Computed values

1. LiBaN in Pnma: r²SCAN E_f -0.52 eV per atom
2. orthorhombic Li5CuN2 in Pmmm, No. 47: HSE06 E_f -0.34 eV per atom
3. orthorhombic Rb2Ni5Se5 in Pmmm, No. 47: r²SCAN E_f -0.48 eV per atom
4. NaOH in P4122: PBE E_f -1.31 eV per atom [experimental value: NaOH (Cmcm): formation enthalpy = -427 kJ/mol, or -1.48 eV/atom (298 K)]
5. monoclinic PbFeF7 in P2_1, No. 4: r2SCAN+U E_f -2.30 eV per atom
6. CaAl2Se4 in Cccm: r2SCAN+rVV10 E_f -1.39 eV per atom
7. tetragonal La2ZnSb4 in P-4m2, No. 115: PBE E_f -0.80 eV per atom
8. rhombohedral VCl3 in R-3, No. 148: r²SCAN E_f -1.61 eV per atom [experimental value: formation enthalpy = -560.66 kJ/mol, or -1.4527 eV/atom (298 K)]
9. orthorhombic BaCu2Se2: r²SCAN E_f -1.05 eV per atom
10. rhombohedral Li2TlAgF6 in R-3, No. 148: r²SCAN E_f -2.12 eV per atom
11. cubic Co7Ga in Fm-3m, No. 225: r²SCAN E_f 0.00 eV per atom
12. orthorhombic GeNCl in Pmn2_1, No. 31: r2SCAN+D4 E_f -0.53 eV per atom
13. rhombohedral RbIn2SbO6 in R-3, No. 148: r²SCAN E_f -1.77 eV per atom
14. monoclinic NaNi2SbO6 in C2/m, No. 12: r2SCAN+U E_f -1.34 eV per atom
15. KCr2F7 in Imma: r2SCAN+U E_f -3.02 eV per atom
16. MgMn4Te5 in P63/mmc: r2SCAN+rVV10 E_f -0.64 eV per atom
17. monoclinic AuAlO3 in C2/m, No. 12: r2SCAN+rVV10 E_f -1.64 eV per atom
18. orthorhombic Sr4Fe2Ga2O11 in Fmmm, No. 69: r2SCAN+U E_f -2.39 eV per atom
19. hexagonal FeTa4S8 in P6_3/mmc, No. 194: PBEsol E_f -1.13 eV per atom
20. rhombohedral Lu2Mg2Ni12As3 in R-3m, No. 166: r²SCAN E_f -0.31 eV per atom
21. tetragonal Sr2CaCd in P4/mmm, No. 123: r²SCAN E_f -0.17 eV per atom
22. cubic CaRu2 in Fd-3m, No. 227: r²SCAN E_f 0.10 eV per atom
23. hexagonal La4AsTe3 in P6_3/mmc, No. 194: r²SCAN E_f -1.85 eV per atom
24. monoclinic Cu2GeS3 in Cc, No. 9: PBE E_f -0.33 eV per atom [experimental value: formation enthalpy = -213.7 kJ/mol (298 K, EMF with Cu4RbCl3I2 solid electrolyte)]
25. orthorhombic LuYSe2F2 in Immm, No. 71: r²SCAN E_f -3.11 eV per atom
26. D022-Mn3Ga: PBE E_f -0.07 eV per atom
27. K2CeCu2S4 in C2/m: r²SCAN E_f -1.38 eV per atom
28. Li3NbS4 in P-43m: r2SCAN+rVV10 E_f -1.26 eV per atom
29. PH2Cl in Pnma: r2SCAN+rVV10 E_f -0.29 eV per atom
30. orthorhombic CoMoTeO6 in P2_12_12, No. 18: r2SCAN+rVV10 E_f -1.60 eV per atom
31. monoclinic MnBr2 in P2/m, No. 10: r2SCAN+rVV10 E_f -1.19 eV per atom [experimental value: MnBr2 (hexagonal, P-3m1): formation enthalpy = -384.9 kJ/mol (298 K)]
32. rhombohedral LuBiSe3 in R3m, No. 160: vdW-DF3-opt2 E_f -1.07 eV per atom